Calculations on SrCu2Al in C2/m with r2SCAN meta-GGA yield a volume of 21.1 A^3/atom.

With MACE-MPA-0 (machine-learned potential), we obtain for NbSi2 in P21/m a volume of 14.9 A^3/atom. In experiments on NbSi2 (P6222), the volume is 14.60 Å³/atom (diffraction).

Calculations on NbGaO4 in C2/m (under biaxial strain of +4.5% in the (010) plane) with PET-MAD-S 1.6 (machine-learned potential) yield a volume of 13.1 A^3/atom. When unstrained NbGaO4 (C2) is measured, the volume is 12.59 Å³/atom (diffraction).

Calculations on BrCl in Cmcm with r2SCAN+D3(BJ) (remark: doubtful: it relaxed to a cell whose proportions differ from the given one's by over 8%) yield a volume of 29.0 A^3/atom.